With PBEsol, we obtain for defect chalcopyrite In$_{2}$CdTe$_{4}$ (remark: doubtful) a mean electronic dielectric constant ε$_{∞}$ of 10.42 and a long-wavelength refractive index n$_{∞}$ averaged over polarisation directions of 3.228. With PBE, we obtain for trigonal AlRhCo (P3m1) a density of states within about 0.2 eV of the Fermi energy of 0.883 states/eV per atom, a Fermi-surface average of v$_{F}$ of 2.958 10⁵ m/s, a spin polarization around the Fermi energy of -36.68 % and a maximum spin magnetic moment on a single atom of 0.990 Bohr magnetons. As measured, SnSe2 (P-3m1) has a volume of 25.64 Å³/atom (diffraction). With optB88-vdW, we obtain for 1T-SnSe$_{2}$ (P$\bar{3}$m1) a cell volume per atom of 27.4 Å³ per atom. With PBE+D2, we obtain for monoclinic VCl$_{2}$ (C2/m) a maximum spin magnetic moment on a single atom of 2.317 Bohr magnetons. With PET-OMat-S (machine-learned potential), we obtain for W2Mo (Fmmm) (-3% uniaxial strain along [100]) a cell volume per atom of 15.8 Å³ per atom. Calculations on trigonal Ag$_{3}$Cs$_{5}$ (P3m1) with PBE yield a mass per unit volume of 2.962 g/cm³, a nearest-neighbor distance averaged over all atoms of 3.660 Å, an a of 5.086 Å, a length of lattice vector c of 24.73 Å and a mean first-shell distance ⟨R⟩ for the Cs site of 4.497 Å. With LDA, we obtain for In4P3As (Pmm2) a cell volume per atom of 25.4 Å³ per atom. With LDA, we obtain for 1T-PtSe$_{2}$ a total DOS at the Fermi energy of 0.271 states/eV per atom. With Stillinger-Weber (force field), we obtain for Cd2STe (P3m1) (remark: without LO-TO splitting) a top zone-centre optical mode of 347 cm⁻¹. With PW91, we obtain for cubic ordered Ga$_{0.5}$Al$_{0.5}$Sb (F$\bar{4}$3m) (remark: doubtful: it includes the strain energy of another functional's geometry) a formation enthalpy of -0.19 eV per atom. Calculations on trigonal ZnBaO$_{2}$ (P3m1) (P = 0.5 GPa) with CHGNet 0.3.0 (machine-learned potential) yield a stiffness matrix element C11 of -72.67 GPa, a stiffness matrix element C12 of 195.3 GPa, a stiffness matrix element C13 of 67.44 GPa, a stiffness matrix element C33 of 119.5 GPa and a stiffness matrix element C44 of -0.99 GPa. With r2SCAN+rVV10, we obtain for tetragonal CrPb$_{2}$N$_{2}$ (I4/mmm) a density of states within about 0.2 eV of the Fermi energy of 0.374 states/eV per atom and a maximum spin magnetic moment on a single atom of 2.582 Bohr magnetons. Calculations on CoInCu (P3m1) with optB88-vdW yield a formation enthalpy of 0.46 eV per atom. Calculations on monoclinic Sc$_{3}$B$_{4}$N$_{7}$ (Cm) (P = 2 GPa) with vdW-DF-C09 yield a theoretical E$_{g}$^dir of 0.845 eV. Experimentally, InN (wurtzite, P63mc) has a formation enthalpy of -21 kJ/mol (298 K). With PBE+D3, we obtain for cubic InN (F$\bar{4}$3m) (remark: doubtful: it includes the strain energy of another functional's geometry) a formation enthalpy of 0.06 eV per atom. Calculations on low cristobalite (SiO$_{2}$) with PBE+D3(BJ) yield a relative energy vs. the P213 polymorph of -14.57 meV/atom.